DFT results

Q: What does r2SCAN+rVV10 give for Ga3In5Se6S2 in P3m1 (-1.6% [0001] uniaxial strain)?
A: The theoretical lowest direct band-gap energy E_dir is 0.796 eV.

Task: estimate the SevenNet-0 (machine-learned potential) result for SnSiO4 in F-43m.
Answer: compression modulus 102 GPa

Q: What does PBEsol+D3(BJ) give for CuIn2GeO6 in P-6m2 (remark: doubtful)?
A: The average DOS within approximately ±0.2 eV of the Fermi level is 0.114 states/eV per atom and the near-EF spin polarization is 21.64 %.

Q: What does DFT-PBEsol give for Au3Sb in P-6m2?
A: The heat of formation is 0.15 eV per atom.

Q: What does DFT-PBE give for V2NiMnO7 in C2 (remark: not the ground state)?
A: The max. atomic spin moment ms is 3.774 Bohr magnetons.

Q: What does DFT-PBEsol give for TlPO3 in P-421c?
A: The CBM effective mass is 0.57 m0.

Q: What does DFT-PBEsol give for Mg2AsI in R3m (uniaxially strained by +3% along [11-20], zero transverse strain)?
A: The frequency of the lowest Γ-point optical mode (negative values denote imaginary frequencies) is 39.99 cm-1.

Task: estimate the DFT-PBE result for SnNiAg2 in Pm.
Answer: average DOS within approximately ±0.2 eV of the Fermi level 0.500 states/eV per atom

Q: What does GFN1-xTB (tight binding) give for MoW3S4Se4 in Cm (-1.6% biaxial strain parallel to (100))?
A: The average volume per atom is 17.5 Å³ per atom.

Task: estimate the DFT-PBEsol result for defect chalcopyrite Ga2ZnS4.
Answer: heat of formation -0.75 eV per atom

Task: estimate the DFT-PBE result for Co3TmGe in P4/nmm.
Answer: heat of formation -0.26 eV per atom

Q: What does PET-OMat-S (machine-learned potential) give for NiRuGe in P63/mmc?
A: The elastic constant C11 is -1077 GPa, the elastic constant C12 is 1574 GPa, the elastic constant C13 is 107.1 GPa, the elastic constant C33 is 326.8 GPa and the elastic constant C44 is -3.97 GPa.

Q: What does DFT (LDA) give for HfSrH6 in C2/m?
A: The a is 6.652 angstrom, the b is 3.294 angstrom, the cell parameter along the c axis is 6.778 angstrom, the density ρ is 6.892 g/cm^3, the average nearest-neighbor distance ⟨dNN⟩ is 2.004 angstrom and the lattice angle β of the conventional cell is 118.0 deg.

Q: What does DFT-PBE give for AlBiFe2O6 in R3 (+1.5% uniaxial strain along [0001])?
A: The max. atomic spin moment ms is 3.662 Bohr magnetons and the directionally averaged hole effective mass (harmonic mean) is 1.718 m0.

Q: What does r2SCAN+D3(BJ) give for Zr5Al2C3 in R-3m (remark: doubtful: it includes the strain energy of another functional's geometry)?
A: The heat of formation is -0.85 eV per atom.

Q: What does PET-OMAD-S (machine-learned potential) give for CuAu-ordered InGaSb2 (remark: without LO-TO splitting)?
A: The highest-frequency Γ mode without LO–TO splitting is 199 cm-1.

Task: estimate the DFT-PBE result for TiSnBa2O6 in Fm-3m (-1% biaxial strain parallel to (001)).
Answer: average volume per atom 13.6 Å³ per atom

Q: What does SevenNet-0 (machine-learned potential) give for PVO4 in Cmmm (remark: not the ground state)?
A: The arithmetic mean of the Voigt and Reuss shear moduli is 111.4 GPa and the Young's modulus (Voigt–Reuss–Hill average) is 292.5 GPa.

Task: estimate the PET-MAD-S 1.6 (machine-learned potential) result for cubic perovskite MoBaO3 (P = 20 GPa).
Answer: frequency of the lowest Γ-point optical mode (negative values denote imaginary frequencies) 177.1 cm-1

Q: What does DFT-PBEsol give for ZrNb2MoN4 in P2/m?
A: The mean Zr-site bond distance (CN = 6) is 2.271 angstrom.

Task: estimate the PET-MAD-S 1.6 (machine-learned potential) result for Ir2TiHfSi4 in Pm.
Answer: heat of formation -0.52 eV per atom

Task: estimate the SevenNet-0 (machine-learned potential) result for Sc2CdO4 in Fd-3m.
Answer: compression modulus 134 GPa

Q: What does AM05 give for CdZnSe2 in P-4m2?
A: The CBM effective mass is 0.08 m0.

Task: estimate the DFT-PBE result for ZrHf3S8 in Pmm2.
Answer: theoretical lowest direct band-gap energy E_dir 0.814 eV

Task: estimate the DFT-PBE result for ZnCs3Cl5 in I4/mcm (+1.5% [110] uniaxial strain).
Answer: CBM effective mass 0.43 m0

Task: estimate the PBE+D3(BJ) result for InTe in P63/mmc (on the lattice of InSe) (remark: without LO-TO splitting).
Answer: highest-frequency Γ mode without LO–TO splitting 238 cm-1

Q: What does DFT-PBE give for CrNb in R-3m?
A: The heat of formation is 0.42 eV per atom.

When Cu (fcc, Fm-3m) at ambient pressure is measured, the density is 8.9 g/cm³ (298 K).
Q: What does DFT-PBEsol give for body-centered cubic Cu (P = 9 GPa)?
A: The density ρ is 9.770 g/cm^3, the average nearest-neighbor distance ⟨dNN⟩ is 2.412 angstrom and the shortest interatomic distance involving Cu is 2.412 angstrom.

As measured, MnTe (P63/mmc) has a volume of 25.08 Å³/atom (diffraction).
Task: estimate the DFT-PBE result for α-MnTe in P63/mmc.
Answer: average volume per atom 23.6 Å³ per atom

Task: estimate the MACE-MPA-0 (machine-learned potential) result for Ag10Cu2Sn3Sb in Pm.
Answer: average volume per atom 18.8 Å³ per atom

Task: estimate the DFT-PBEsol result for SnGeO4 in P-421m (+1.5% shear deformation between [001] and [110]).
Answer: CBM effective mass 0.19 m0

Q: What does DFT-PBEsol give for PdK2Cl4 in P4/mmm (+2.4% biaxial strain parallel to (100))?
A: The strain energy per atom is 2.659 meV atom⁻¹ and the mean in-plane stress σ∥ (positive = tensile) is 0.689 GPa.